DFT results

compound; symmetry; case; method; remark; result; measured
hexagonal BaCaSbH; P6₃mc; -; optB88-vdW; -; mean atomic volume 32 Å3/atom; -
tetragonal Fe₂Pt₃Ni₂; I4mm; -; EAM (force field); doubtful: it relaxed to a cell whose proportions differ from the given one's by over 8%; "elastic stiffness constant C44 105.3 GPa; isotropic Poisson ratio (VRH) 0.387; longitudinal sound velocity vl (polycrystalline) 3.914 km s⁻¹; polycrystalline shear wave velocity 1.681 km s⁻¹; Debye temperature from elastic constants 244.8 K"; -
triclinic C₁₂H₈N₂Te₄; P1̄; +2% biaxial strain in (001), no Poisson relaxation; r²SCAN+D3(BJ); -; "DOS within ~0.4 eV of EF 0.089 states/eV per atom; strain energy 1.093 meV atom⁻¹; mean in-plane normal stress in the tension-positive convention 0.686 GPa"; -
rhombohedral TiMnO₃; R3c; at p = 10 GPa; rSCAN; -; magnetic moment 0.0 μ_B/atom; -
tetragonal Pt₆AgAuZn₄; I4/mmm; -; r²SCAN+rVV10; -; DOS within ~0.4 eV of EF 0.290 states/eV per atom; -
TaCo; Pm-3m; -; MS2; not the ground state; "DOS within ~0.2 eV of EF 0.379 states/eV per atom; mean Fermi velocity ⟨vF⟩ 4.689 10⁵ m/s; spin polarization ratio near the Fermi energy 31.87 %; max. atomic spin moment ms 1.506 μB"; -
monoclinic In₅BiTe₉; Cm; -; rev-vdW-DF2; doubtful: this method may have relaxed the cell to another structure than the given one; mean atomic volume 32 Å3/atom; -
rock-salt potassium bromide; Fm3̄m; +3% axial strain along [111] at fixed cross-section; AM05; -; theoretical E_gap 4.4 eV; unstrained KBr (Fm-3m): band gap 7.3 eV (threshold of recombination-luminescence excitation)
hexagonal NiWP₂; P6₃/mmc; -; mBEEF; -; mean atomic volume 13 Å3/atom; -
rhombohedral KScBi₂O₆; R3; -; DFT-LDA; doubtful: it includes the strain energy of another functional's geometry; formation energy per atom -2.0 eV per atom; -
tetragonal Ba₂Ag₄InSi₃; P4̄m2; -; r²SCAN; -; K0 64 GPa; -
cubic UTi₂; Fd3̄m; -; GGA-PBEsol; without LO-TO splitting; highest Γ-point phonon frequency 300 cm-1; -
monoclinic C₁₀H₁₂N₂; Cc; at p = 1 GPa; r²SCAN+D3(BJ); -; "maximum first-shell bond length around hydrogen 1.096 Å; change in cell volume -4.988 %"; -
cubic YAgCuSn; F4̄3m; -; DFT-LDA; doubtful; mean Fermi velocity ⟨vF⟩ 8.812 10⁵ m/s; -
HfMo2VO8; C222; -; GGA-PBEsol; "not the ground state; doubtful: the cell isn't fully relaxed"; formation energy per atom -2.3 eV per atom; -
MgZnGe; P63/mmc; -; r²SCAN; -; "elastic stiffness constant C44 9.75 GPa; isotropic Poisson ratio (VRH) 0.338; longitudinal sound velocity vl (polycrystalline) 4.368 km s⁻¹; polycrystalline shear wave velocity 2.161 km s⁻¹; Debye temperature from elastic constants 272.4 K"; -
SnO2; Pnma; -; r²SCAN; -; mean atomic volume 12 Å3/atom; SnO2 (P42/mnm): volume 11.92 Å³/atom (diffraction)
trigonal Hf₂SnS₅Te; P3m1; +4.5% biaxial strain in (0001), no Poisson relaxation; rev-vdW-DF2; -; "DOS within ~0.2 eV of EF 0.093 states/eV per atom; strain energy 36.55 meV atom⁻¹; mean in-plane normal stress in the tension-positive convention 5.332 GPa"; -
monoclinic Zn₄SnGeO₈; C2/m; -; GGA-PBEsol; -; mean atomic volume 11 Å3/atom; -
tetragonal bismuth oxytelluride (Bi₂O₂Te); I4/mmm; -; SevenNet-0 (machine-learned potential); -; mean atomic volume 21 Å3/atom; -
Ca3HfCrO7; I4mm; -; WC; -; "DOS within ~0.4 eV of EF 0.270 states/eV per atom; spin polarization ratio near the Fermi energy 99.62 %; max. atomic spin moment ms 1.768 μB"; -
Zr2RuPt3Si4; P-4m2; at 5 GPa; r²SCAN; -; DOS within ~0.2 eV of EF 0.323 states/eV per atom; -
1T-titanium diselenide; P3̄m1; -; DFT-LDA; -; K0 50 GPa; -
HfTa2Cu3Zn6; Cmm2; -; PET-OMat-S (machine-learned potential); without LO-TO splitting; highest Γ-point phonon frequency 197 cm-1; -
triclinic GaSH; P1; -; GW (G0W0 from LDA); -; theoretical Eg (direct) 3.623 eV; -
tetragonal Na₂BaSiSe₄; I4̄2m; -; SG4; -; theoretical E_gap 2.2 eV; -
MgCu2SiS2Se2; C2; -; r²SCAN; -; formation energy per atom -0.7 eV per atom; -
hexagonal Sc₂TiO; P6₃/mmc; under biaxial strain of +2% in the (0001) plane; GGA-PBEsol; -; theoretical E_gap 0.0 eV; -
orthorhombic NbCo₅PtAl; Amm2; -; GGA-PBEsol; -; mean atomic volume 12 Å3/atom; -
hexagonal Zr₂Sn; P6₃/mmc; -; MACE-MPA-0 (machine-learned potential); -; formation energy per atom -0.5 eV per atom; -
orthorhombic AgNCO; Cmcm; at p = 4 GPa; HSE06+D3; -; mean atomic volume 13 Å3/atom; -
Ni3Co4Al; P4/mmm; -; DFT-LDA; doubtful: it includes the strain energy of another functional's geometry; formation energy per atom -0.1 eV per atom; -